Simulation summary

Compound; Symmetry; System; Functional; Remark; Computed band-gap energy [eV]; observed
Al2Ag4Y3; C2/m; -; HSE06; -; 0.00; -
ZrPo; P63/mmc; +0.5% uniaxial strain along [1-100]; r2SCAN+SOC; -; 0.00; -
Cu2ZnSnS4 (copper zinc tin sulphide); I-4; -; r2SCAN; -; 0.51; -
C30H18; P2_1/c; at 2 GPa; rVV10; -; 2.21; -
ZnCd5O6; P31m; -; M05-2X; -; 4.14; ZnCd5O6 (alloy, Fm-3m): optical gap = 2.88 eV (film, optical absorption)
Nb3Si2; P4/mbm; -0.8% biaxial strain in the (100) plane; WC; -; 0.00; -
AlGaN2; P6_3mc; -; HSE06+D3(BJ); -; 3.95; -
Sn2SrTe3; Immm; -; QSGW; -; 1.07; -
BP (boron monophosphide); P6_3/mmc; +1.5% biaxial strain in the (0001) plane, other dimensions held; B1WC; -; 1.37; unstrained BP (F-43m): band gap = 2.2 eV (powder, optical spectroscopy)
FeMn3Pt4; I4/mmm; -; PBEsol; not the ground state; 0.00; -
Cs3RhH6; Fm-3m; -; GW (G₀W₀@HSE06); -; 4.84; -
BeHgPbSe4; C2; -; LDA; -; 0.00; -
PtPdZr10; C2/m; -; LDA; -; 0.00; -
SnCaS2; Imma; -; r2SCANh; -; 0.45; -
CsLaCdCl6; P312; -; HSE06; -; 5.55; -
HfNb3In2; P1; -3% biaxial strain in the (001) plane; HSE06; -; 0.00; -
HgZnCu4Ge2S2Se6; Cm; -; HSE06; -; 0.86; -
LuCaNaF6; P3; -; PBE0-1/3; -; 11.55; -
Au4Ge; I-42m; -; HSE06; -; 0.00; -
YbCsO2; R-3m; -; HSE06; 4f levels left out; 3.85; -
SnHgCu2SSe3; Cm; -1% uniaxial strain along [001]; r2SCAN; -; 0.00; -
AuIn; Pnma; -; HSE06; -; 0.00; AuIn (phase not stated): band gap = 0 eV (a metal, no gap)
AgCa2SbS4; Cmmm; -; WC; -; 0.28; -
ScAl3O6; R-3; -; DD-r2SCANH; -; 7.58; -
Mn4W; I4/m; -; r2SCAN; -; 0.00; -
SnPbO2Br2; P4mm; -; HSE06; -; 0.00; -
BiHgBaCs; F-43m; on the lattice of RbBaHgBi; HSE06; -; 0.94; -
Al2Ga3AsNP3; C222_1; +0.5% biaxial strain in the (001) plane; HSE06; -; 1.89; -
In2Sn2Te5; P3m1; P3m1 order with 21% unlike pairs; r2SCAN+rVV10; -; 0.00; -
TiSn3S6Se2; C2; -; rev-vdW-DF2; -; 0.16; -
pyrochlore bismuth tin oxide; Fd-3m; +2% biaxial strain in the (110) plane, other dimensions held; HSE06; -; 3.80; unstrained Bi2Sn2O7 (phase not stated): optical gap = 2.79 eV (powder, direct-transition Tauc plot, UV-vis diffuse reflectance)
TiHfCa2O6; I4/m; at 6 GPa; evGW0@PBEsol; -; 5.43; -